Simulation summary

| Crystal | Space group | Case | Theory | Remark | Result | experiment |
|---|---|---|---|---|---|---|
| Zn2InSb2 (zinc indium antimonide) | I4/mmm, tetragonal | - | HSEsol+SOC | - | density of electronic states g(E) within roughly 0.2 eV on either side of the Fermi level 0.286 states/eV per atom | - |
| InTiTe2 (indium titanium telluride) | P4/mmm, tetragonal | - | SevenNet-0 (machine-learned potential) | - | lowest q = 0 optical phonon frequency ν_opt (minus sign if imaginary) -32.40 1/cm | - |
| MnCo3Te2Se2 | Cmm2, orthorhombic | - | SevenNet-l3i5 (machine-learned potential) | - | lowest q = 0 optical phonon frequency ν_opt (minus sign if imaginary) 61.80 1/cm | - |
| S | Cmme, orthorhombic | - | TASK | - | hole effective mass (harmonic mean over directions) 0.896 m_0 | - |
| C20H16Br2 | P-1, triclinic | biaxially strained by +1.6% in the (001) plane | r2SCAN+rVV10 | - | calculated energy gap 3.27 eV | - |
| yuanjiangite (AuSn) | - | biaxially strained by -2% in the (0001) plane | DFT (r2SCAN) | doubtful | distance from Au to its farthest first-shell neighbor 2.847 angstrom | - |
| HfZr3N4 | C2/m | +1.5% uniaxial strain along [100] | SevenNet-l3i5 (machine-learned potential) | - | E_strain 2.146 meV/atom; uniaxial stress (+ tensile, − compressive) 3.792 GPa | - |
| MnCo3 | P63/mmc | on the lattice of WCo3 | DFT (r2SCAN) | - | mean nearest-neighbor separation 2.508 angstrom; mean distance d_avg of the 12 nearest atoms from the Mn site 2.527 angstrom | - |
| Ba-La-Co-Ni compound Ba3La6CoNi2 | P-31m, trigonal | - | MACE-MPA-0 (machine-learned potential) | - | lowest q = 0 optical phonon frequency ν_opt (minus sign if imaginary) -31.87 1/cm | - |
| ordered Fe3Sn0.5Si0.5 | P4/mmm, tetragonal | spin polarisation off | DFT-PBEsol | doubtful | lattice parameter c 6.752 angstrom | - |
| C3H5N3O8 | Cmc2_1, orthorhombic | -1.5% equibiaxial strain in (001), other strain components zero | revPBE0 | - | calculated energy gap 6.40 eV | - |
| ordered Sr0.5Ca0.5O | R-3m, rhombohedral | biaxially strained by +1% in the (0001) plane | DFT-PBEsol | - | volume 15.4 A^3/atom | - |
| Ca-Co-Ni-Ga compound Ca4CoNi3Ga8 | Cm, monoclinic | - | SevenNet-l3i5 (machine-learned potential) | - | formation enthalpy -0.49 eV atom⁻¹ | - |
| Rb3CoH6 (rubidium cobalt hydride) | Fm-3m, cubic | - | DFT (r2SCAN) | - | optical transition energy (median) 7.064 eV | - |
| Mo-Mn compound Mo2Mn | I4/mmm, tetragonal | - | TPSS | not the ground state | magnetization M 0.57 Bohr magnetons per atom | - |
| BiSbS4 | P1, triclinic | - | r2SCAN+D3(BJ) | - | unit-cell parameter a 3.965 angstrom; b-axis length 8.037 angstrom; lattice parameter c 9.517 angstrom; mass density 5.334 g/cm³; mean nearest-neighbor separation 2.380 angstrom | - |
| Ga2InP3 | P3m1 | - | MACE-MPA-0 (machine-learned potential) | - | volume 22.8 A^3/atom | - |
| HfNiSi3 (hafnium nickel silicide) | P2/m, monoclinic | biaxially strained by -0.8% in the (100) plane | hybrid DFT (HSE06) | - | calculated energy gap 0.00 eV | - |
| Ti2FePdSb2 | I-42d | at 10 GPa | DFT-PBEsol | - | volume 16.8 A^3/atom | - |
| Rb2PdSSe | C2/m, monoclinic | C2/m ordering, 50% unlike pairs | PET-MAD-S 1.6 (machine-learned potential) | - | formation enthalpy -1.07 eV atom⁻¹ | - |
| Mo4Co3Ir3 | P3m1 | - | DFT-PBEsol | - | magnetization M 0.31 Bohr magnetons per atom | - |
| MnC18N5H16O4 | P-1, triclinic | +3% uniaxial deformation along [001] | r2SCAN+rVV10 | - | lowest q = 0 optical phonon frequency ν_opt (minus sign if imaginary) 43.11 1/cm | - |
| Mg2ZnBN3 | P6_3/mmc, hexagonal | - | DFT-PBEsol | - | unit-cell parameter a 3.436 angstrom; lattice parameter c 16.53 angstrom; mass density 3.278 g/cm³; mean nearest-neighbor separation 1.743 angstrom | - |
| alpha-HgS | - | biaxially strained by -1.5% in the (11-20) plane | SevenNet-0+D3(BJ) (machine-learned potential) | - | volume 23.6 A^3/atom | unstrained HgS (P3221): volume = 23.55 Å³/atom (diffraction) |